When WSc$_{2}$O$_{6}$ (space group No. 150) is calculated with HSE06 hybrid DFT, the theoretical electronic band gap is 4.62 eV.
When Cu7RuV8O32 (space group C2/m) is calculated with r2SCAN+U+rVV10, the V/N is 10.4 A^3/atom.
When AlCdMgAgTe$_{4}$ (space group No. 82) is calculated with HSE06+D3, the theoretical min. direct gap is 2.21 eV, the theoretical electronic band gap E$_{g}$ with SOC included is 1.95 eV, the mass density is 5.25 g/cc and the decomposition energy ΔE$_{d}$ (compound minus competing phases) is 26 meV/atom.
We ran r2SCAN meta-GGA on NiY$_{3}$Te$_{2}$ (space group No. 12) and found that its theoretical electronic band gap is 0.00 eV.
When LaSr$_{6}$Ba$_{2}$AsS$_{8}$ (space group No. 136) is calculated with r2SCAN+rVV10, the magnetization M is 0.00 μB/atom.
When V$_{2}$O$_{5}$ (space group No. 26) is calculated with r2SCAN meta-GGA, the V/N is 15.0 A^3/atom. Experimentally, V2O5 (Pmmn) has a volume of 12.65 Å³/atom (diffraction).
We ran vdW-DF3-opt2 on ZrS$_{3}$ (space group No. 11) and found that its mass density is 3.78 g/cc and its decomposition energy ΔE$_{d}$ (compound minus competing phases) is -107 meV/atom. When it is measured, the density is 3.66 g/cm³ (monoclinic, 298 K).
We ran HSE06 hybrid DFT on SrBa$_{2}$Ge$_{2}$O$_{7}$ (space group No. 139) and found that its theoretical min. direct gap is 3.60 eV and its theoretical electronic band gap E$_{g}$ with SOC included is 3.16 eV.
When Ta$_{7}$Hf$_{9}$N$_{24}$(0001) surface (space group No. 146) is calculated with r2SCAN meta-GGA, the specific surface energy is 1.42 J/m^2.
We ran r2SCAN meta-GGA on AlNi$_{2}$Si(210) surface (space group No. 4) (no spin) and found that its specific surface energy is 1.59 J/m^2.
When Zn2MnFe3O8 (space group C2/m) is calculated with r2SCAN+U, the shear modulus of elasticity is 71 GPa and the E is 188 GPa.
When helium in an interstitial position in Zr$_{9}$Hf$_{3}$O$_{4}$ (space group No. 155) is calculated with r2SCAN meta-GGA (remark: in a cell of 16 atoms), the interstitial helium binding energy is -2.41 eV and the change in cell volume induced by one extra helium atom is 5.2 Å^3.
When U2Zr6P9 (space group P-31m) is calculated with r2SCAN meta-GGA, the V/N is 20.6 A^3/atom.
We ran r2SCAN meta-GGA on Ga$_{4}$Ni$_{5}$Co$_{2}$Sb$_{4}$ (space group No. 166) and found that its shear modulus of elasticity is 66 GPa and its E is 170 GPa.
We ran r2SCAN meta-GGA on Ga$_{5}$CoCa (space group No. 123) and found that its shear modulus of elasticity is 54 GPa and its E is 132 GPa.
We ran r2SCAN meta-GGA on CsNdTe2 (space group R-3m) and found that its bulk modulus B is 27 GPa.